We ran DFT (r2SCAN) on rock-salt beryllium oxide (remark: doubtful: it includes the strain energy of another functional's geometry) and found that its ΔE relative to P42/mnm is 471.8 meV per atom.
Experiment gives FeO (Fm-3m) a volume of 10.12 Å³/atom (298 K, diffraction). We ran DFT (PBE) on FeO [Fm-3m] and found that its volume is 10.0 Å³ per atom.
When NiCoFe2 [P4mm, #99] (+0.75% [100] uniaxial strain) is calculated with EAM (force field), the elastic strain energy is 0.247 meV per atom and the uniaxial stress σ (positive in tension) is 0.933 GPa.
We ran DFT (PBE) on lithium scandium tetrafluoride [R-3m, #166] (at 5 gigapascals) and found that its a is 3.666 Å, its c-axis lattice parameter is 16.55 Å, its density ρ is 3.309 g cm⁻³, its mean nearest-neighbour (NN) spacing is 2.085 Å, its minimum distance from Sc to its nearest neighbors is 1.975 Å and its d_max from Sc to its first coordination shell is 2.183 Å.
When SnRuSr2O6 [C2/m, #12] (strained +3% in shear between [010] and [001]) is calculated with DFT (PBEsol), the net spin moment is 0.20 μ_B/atom.
We ran DFT (PBE) on SnGe2Si3N8 [Pm, #6] (+2.4% equibiaxial strain in (010), other strain components zero) (remark: without LO-TO splitting) and found that its top zone-centre optical mode is 960 cm-1.
When Ru5W2Ta3 [P4/mmm, #123] is calculated with WC, the volume is 15.3 Å³ per atom.
When TiSiC2 [P63mc, #186] is calculated with DFT (r2SCAN), the harmonic average of the effective mass of holes over crystal directions is 0.707 m0.
We ran GFN1-xTB (tight binding) on MoNbS3Se [P3m1, #156] and found that its volume is 17.4 Å³ per atom.
When ordered ZnSe0.875Te0.125 [R3m, #160] (-0.75% [0001] uniaxial strain) is calculated with DFT (PBEsol), the mean strain normal to the load axis is 0.188 %.
We ran WC on KNaHI [P4mm] and found that its lowest zone-center optical phonon frequency (negative if imaginary) is 41.46 cm-1.
We ran GFN1-xTB (tight binding) on RuCo3Si8 [Cmmm] (-1.5% biaxial strain in the (001) plane) and found that its elastic strain energy is 3.798 meV per atom and its average in-plane stress (tensile positive) is -2.866 GPa.
We ran DFT (PBE) on CuAuCs2O2 [C2/m, #12] and found that its volume is 30.2 Å³ per atom.
When ordered GaSe0.5S0.5 [P63mc, #186] (-1.5% equibiaxial strain in (0001), other strain components zero) is calculated with GW (G0W0@PBE), the calculated Eg (direct) is 2.624 eV.
Experiment gives MnPd (CuAuI type, P4/mmm) an ordered moment of 4.4 μB (for Mn, 298 K, neutron diffraction). We ran DFT (PBEsol) on MnPd [P4/mmm, #123] (remark: not the ground state) and found that its density of states N(E) averaged over approximately EF ± 0.2 eV is 0.436 states/eV per atom, its average electron speed at the Fermi level is 5.480 10⁵ m/s, its spin polarization near the Fermi level is -40.42 %, its largest atomic spin magnetic moment is 3.873 μ_B, its ħω_p (directional average) is 6.121 eV and its Drude ħω_p (ab-plane component) is 5.532 eV.
In experiments on unstrained NaSb (monoclinic, P21/c), the band gap is 0.8 eV (approximate). We ran DFT (PBEsol) on NaSb [P21/c, #14] (-0.8% (100) biaxial strain) and found that its calculated band gap is 0.35 eV.
We ran PET-OMat-S (machine-learned potential) on ordered Sn0.125Ge0.125Si0.75 [Cm, #8] (Cm ordering, 67% unlike pairs) and found that its enthalpy of formation is 0.08 eV atom⁻¹.
When Ti2TaZrSi4 [Pmmm, #47] is calculated with optB86b-vdW, the density of states N(E) averaged over approximately EF ± 0.2 eV is 0.556 states/eV per atom.
When HgMg3S2Te2 [P3m1] is calculated with DFT (PBEsol), the density ρ is 4.399 g cm⁻³, the mean nearest-neighbour (NN) spacing is 2.565 Å, the a is 4.304 Å, the c-axis lattice parameter is 13.95 Å and the mean distance d_avg of the 4 nearest atoms from the Mg site is 2.621 Å.
As measured, In0.5Al0.5N (alloy, wurtzite, P63mc) has an optical gap of 2.56 eV (film, sputtered on sapphire, degenerate n-type 10^20-10^21 cm-3, Burstein-Moss shifted). We ran DFT (PBE) on ordered In0.5Al0.5N [R3m, #160] (+0.8% [0001] uniaxial strain) and found that its calculated Eg (direct) is 0.438 eV.
In experiments on In2Se3 (phase not stated), the formation enthalpy is -82 kcal/mol, or -0.711 eV/atom (298 K). When β-In2Se3 [R-3m] is calculated with PBE+D3, the enthalpy of formation is -0.54 eV atom⁻¹.
When Pt2NCl [P42, #77] (+1% (001) biaxial strain) is calculated with DFT (PBE), the strain perpendicular to the (001) plane is -0.632 %.
Experimentally, ZrSiO4 (I41/amd) has a band gap of 7.1 eV (estimate from synchrotron-excited luminescence spectra). When zirconium silicate [P-4m2, #115] is calculated with DFT (PBE), the calculated band gap is 2.03 eV.
When ThZn2 [P6/mmm] is calculated with PET-MAD-S 1.6 (machine-learned potential), the enthalpy of formation is -0.37 eV atom⁻¹.
We ran HSE06@PBE on rhenium nitride tetrachloride [I4, #79] and found that its calculated band gap is 2.06 eV.
We ran PBE+rVV10L on ordered Hf0.25Zr0.75O2 [C2/c, #15] (remark: doubtful: it includes the strain energy of another functional's geometry) and found that its enthalpy of formation is -3.52 eV atom⁻¹.
We ran DFT (LDA) on ordered In0.25Al0.75N [P3m1, #156] (-1.2% [0001] uniaxial strain) and found that its calculated band gap is 1.59 eV.
When ordered Si1.5Ge1.5N4 [Pm, #6] (-2.25% equibiaxial strain in (001), other strain components zero) is calculated with DFT (PBE) (remark: doubtful: it includes the strain energy of another functional's geometry), the elastic strain energy is 36.10 meV per atom.
We ran SevenNet-0 (machine-learned potential) on Ta2HfCN2 [P3m1, #156] and found that its enthalpy of formation is -1.08 eV atom⁻¹.
When TaSi4C5 [P3m1] is calculated with optB88-vdW, the calculated band gap is 0.00 eV.
When mercurous chloride [I4/mmm, #139] (+2% (100) biaxial strain) is calculated with rev-vdW-DF2 (remark: doubtful), the harmonic average of the effective mass of holes over crystal directions is 0.932 m0.
We ran DFT (PBEsol) on ordered Sn0.2Si0.8C [R3m, #160] (+1.5% [11-20] uniaxial strain) and found that its harmonic average of the effective mass of holes over crystal directions is 0.597 m0, its elastic strain energy is 2.986 meV per atom and its uniaxial stress σ (positive in tension) is 5.608 GPa.